First-principles data

## TiOS in P4/nmm
r2SCAN+rVV10 results
ρ_calc: 4.54 g/cc
cohesion energy: 5.87 eV atom⁻¹

## LiTaNb2Se6 in P6322
r2SCAN+rVV10 results
cell volume per atom: 20.9 Å3/atom

## Zr3Fe2Ge3 in Cmcm
DFT (r2SCAN) results
E_f: -0.63 eV atom⁻¹

## barium thiosilicate in Pnma
r2SCANh results
E_f: -1.84 eV atom⁻¹

## NaFe11O16 in Cm
r2SCAN+U results
net magnetization: 0.46 μB/atom

## LiCoSeCl in P4/nmm, double counting: following, kelvin: 600
PBEsol+DMFT at 600 K, paramagnetic results
gap in the paramagnetic DMFT spectral function: 0.0 eV
m*/m_band (DMFT): 1.5
electronic specific heat coefficient γ per formula unit from dynamical mean-field theory: 10.9 mJ/(mol K²)
largest persistent on-site moment along one axis in the paramagnetic DMFT solution: 0.4 μB
largest DMFT instantaneous local moment m_inst along the spin quantisation axis: 1.58 μB

## MnPoBr6 in C2
r2SCAN+U+rVV10 results
remark: the magnetic order is undecided
largest site-resolved magnetic moment: 4.55 μB
μ_0M_s: 0.00 T
magnetic energy difference ΔE = E_other − E_FM (lowest-energy other order): 0.0 meV per magnetic atom

## CaMgNiH4 in P213
r2SCAN+rVV10 results
cell volume per atom: 10.6 Å3/atom

## CsAgFe2Te4 in P2
r2SCAN+rVV10 results
ρ_calc: 5.09 g/cc
energy above the convex hull of competing phases: 87 meV atom⁻¹
cohesion energy: 3.29 eV atom⁻¹

## UTa4N5 in R-3m
DFT (r2SCAN) results
remark: the magnetic order is undecided
net magnetization: 0.19 μB/atom

## Ti2AgC in P63/mmc
DFT (r2SCAN) results
E_f: -0.52 eV atom⁻¹

## 10H-silicon carbide in P3m1
DFT-PBE results
E_f: -0.13 eV atom⁻¹
observed: SiC (phase not stated): formation enthalpy -15 kcal/mol (298 K)

## LaNb3O6 in Cm
DFT (r2SCAN) results
ρ_calc: 6.21 g/cc
cohesion energy: 7.00 eV atom⁻¹

## AlSiTe3 in R-3
r2SCAN+rVV10 results
cell volume per atom: 29.0 Å3/atom

## Li8Sr2Ga9 in R-3m
DFT (r2SCAN) results
net magnetization: 0.00 μB/atom

## Th2HfPt3Sn3 in Imm2
DFT (r2SCAN) results
net magnetization: 0.00 μB/atom

## Sr3MgNb2O9 in P-3m1
hybrid DFT (HSE06) results
calculated min. direct gap: 4.49 eV

## potassium metavanadate in Pbcm
DFT (r2SCAN) results
cell volume per atom: 15.7 Å3/atom
observed: volume 15.87 Å³/atom (diffraction)

## RbBiP2S6 in P21
hybrid DFT (HSE06) results
calculated min. direct gap: 3.20 eV

## LiAl(CN2)2 in C2/m
r2SCAN+rVV10 results
cell volume per atom: 9.6 Å3/atom

## Ba2CrWO6 in I4/mmm
r2SCAN+U results
ρ_calc: 7.29 g/cc

## Gd2MgCu2 in P4/mbm
DFT (r2SCAN) results
largest site-resolved magnetic moment: 7.20 μB
μ_0M_s: 1.65 T
absolute spin polarisation at the Fermi level: 10 %
magnetic energy difference ΔE = E_other − E_FM (lowest-energy other order): 11 meV per magnetic atom

## Sr2CuFeO3S in P4/nmm
DFT (r2SCAN) results
current spin polarization along the optimal direction: 0.0 %
largest altermagnetic band splitting: 0.00 eV
mean altermagnetic spin-splitting energy ⟨ΔE⟩: 0.000 eV

## CsNi8Bi8 in P4/m
r2SCAN+rVV10 results
remark: the magnetic order is undecided
largest site-resolved magnetic moment: 0.43 μB
μ_0M_s: 0.00 T
absolute spin polarisation at the Fermi level: 0.0 %
magnetic energy difference ΔE = E_other − E_FM (lowest-energy other order): -2 meV per magnetic atom